crystal; symmetry; system; method; remark; result; experimental value
brookite (TiO2); -; ε_biax = -0.5% in the (001) plane; GFN1-xTB (tight binding); -; volume per atom 9.5 Å³ per atom; unstrained TiO2 (Pbca): volume 10.72 Å³/atom (diffraction)
RuFeS4; #10; ε_biax = +1% in the (010) plane; DFT (PBEsol); -; "unit-cell parameter a 4.500 Å; unit-cell parameter b 3.432 Å; length of lattice vector c 5.532 Å; calculated density 5.541 g cm⁻³; average nearest-neighbor distance 2.250 Å; min. Fe–1NN distance 2.229 Å"; -
TiTaO4; I-4m2; at 12 GPa; DFT (PBE); -; density of states within about 0.2 eV of the Fermi energy 0.600 states/eV per atom; -
Sb2SeTe2; -; nanosheet, in-plane strain: -1.5%, biaxial; DFT (PBEsol); doubtful; electron affinity (EA) 3.93 eV; -